First-principles data

NbMn$_{4}$Al in #216; PBEsol; calculated band gap: 0.00 eV
tetragonal SiS2 in I-42d, -1.5% uniaxial strain along [001]; PBEsol; average volume per atom: 21.6 Å³/atom [measured: unstrained SiS2 (I-42d): volume = 21.34 Å³/atom (diffraction)]
BaLaCu$_{2}$Bi$_{2}$ in #164; r2SCAN; lowest optical phonon frequency at Γ (imaginary shown as negative): 56.64 1/cm
Ag2Cu3Al2 in C2/m, -3% uniaxial strain along [001], other dimensions held; PET-MAD-S 1.6 (machine-learned potential); strain energy per atom: 7.229 meV per atom; tension-positive uniaxial stress: -5.724 GPa
In2B2AsSb3 in P-4m2; PET-OMAD-S (machine-learned potential); Voigt–Reuss–Hill shear modulus: 25.78 GPa; Hill-averaged Young's modulus: 68.62 GPa; stiffness matrix element C11: 105.4 GPa; stiffness matrix element C12: 36.87 GPa; stiffness matrix element C13: 54.52 GPa; stiffness matrix element C33: 109.7 GPa
Sr$_{2}$CaZn$_{3}$ in #123; r2SCAN; average volume per atom: 27.6 Å³/atom
CsGaSbH in P3m1; optB88-vdW; calculated band gap: 0.36 eV
Sn7C in P-43m; AM05+SOC; average volume per atom: 29.6 Å³/atom
AgCuHgSnTe$_{4}$ in #82; PBEsol; bulk modulus K: 48 GPa
Pt3SSe3Te2 in P3m1; r2SCAN+D3(BJ); lowest optical phonon frequency at Γ (imaginary shown as negative): 21.67 1/cm
La$_{3}$PdAl$_{3}$Si$_{2}$ in #189; PET-OMat-S (machine-learned potential); average volume per atom: 22.2 Å³/atom
CsPH2 in Imm2; LDA (remark: doubtful: it includes the strain energy of another functional's geometry); ΔH$_{f}$: -0.33 eV atom⁻¹
PbRuTeO6 in P312, at 2.5 GPa; r2SCAN (remark: without LO-TO splitting); maximum zone-center phonon frequency (no LO-TO splitting): 665 1/cm
Cd$_{8}$SeTe$_{7}$ in #115; r2SCAN; unit-cell parameter a: 9.205 Å; unit-cell parameter c: 6.494 Å; density: 5.647 g/cc; ⟨d$_{NN}$⟩: 2.785 Å
Be$_{2}$Hg$_{4}$TeSe$_{5}$ in #8, biaxially strained by -1.5% in the (001) plane; WC (remark: doubtful: the gap is so narrow that the bands may be crossed or inverted); calculated band gap: 0.13 eV
Sn$_{2}$S$_{3}$Se in #2; r2SCAN+D3(BJ); average volume per atom: 24.2 Å³/atom
A15 V$_{3}$Au, +1.6% biaxial (110) strain at constant perpendicular cell length; r2SCAN; lowest optical phonon frequency at Γ (imaginary shown as negative): 79.25 1/cm
MgBeGe$_{2}$P$_{4}$ in #82; CHGNet 0.3.0+D3(BJ) (machine-learned potential); average volume per atom: 19.3 Å³/atom
Mg$_{2}$SnSe$_{4}$ in #121; r2SCAN+SOC; hole effective mass m$_{h}$* harmonically averaged over directions: 0.557 m_e
LaFe2Ga2 in I4/mmm; r2SCAN; electronic DOS in a window of about ±0.2 eV centered on the Fermi energy: 0.782 states/eV per atom; spin polarization near the Fermi level: -20.79 %; maximum site-projected spin moment: 2.899 Bohr magnetons
Cs$_{5}$K$_{3}$S$_{2}$Se$_{2}$ in #8, -1.2% uniaxial deformation along [100]; r2SCAN; lowest optical phonon frequency at Γ (imaginary shown as negative): 32.42 1/cm; ⟨ε$_{∞}$⟩: 3.215; n$_{∞}$ (orientational average): 1.793
CsRbZn$_{2}$P$_{2}$ in #164; vdW-DF3-opt2; average volume per atom: 26.7 Å³/atom
Ga$_{2}$Al$_{2}$As$_{3}$Sb in #5, biaxially strained by -1% in the (001) plane; PBEsol; lowest optical phonon frequency at Γ (imaginary shown as negative): 69.67 1/cm
KHI$_{2}$ in #140, biaxially strained by +1.5% in the (001) plane; HSE06; average volume per atom: 36.9 Å³/atom
Ba2HfSe4 in I4/mmm, +0.5% biaxial strain in the (001) plane; PET-OMAD-S+D3(BJ) (machine-learned potential); average volume per atom: 29.4 Å³/atom
GdVO4 in P4/nbm, -3% uniaxial strain along [110]; HSE06 (remark: without LO-TO splitting); maximum zone-center phonon frequency (no LO-TO splitting): 854 1/cm [measured: unstrained GdVO4 (I41/a): highest zone-centre phonon = 830 cm⁻¹ (Raman)]
Hf$_{2}$TaCN in #160, fixed Hf$_{2}$ZrCN cell; HISS; calculated band gap: 0.00 eV
ZnTe in P6422, +2.25% uniaxial strain along [0001], other dimensions held; PET-MAD-S 1.6 (machine-learned potential); strain energy per atom: 3.872 meV per atom; tension-positive uniaxial stress: 2.131 GPa
Ca$_{4}$Fe in #221; r2SCAN+SOC; magnetic moment: 0.49 μ_B/atom
Cs$_{2}$TaNbO$_{6}$ in #160; LDA; hole effective mass m$_{h}$* harmonically averaged over directions: 1.417 m_e
Ta$_{2}$V$_{3}$Cr in #166; SCAN+rVV10; electronic DOS in a window of about ±0.2 eV centered on the Fermi energy: 0.673 states/eV per atom
CuZn$_{6}$ in #225; PET-MAD-S 1.6 (machine-learned potential) (remark: without LO-TO splitting); maximum zone-center phonon frequency (no LO-TO splitting): 249 1/cm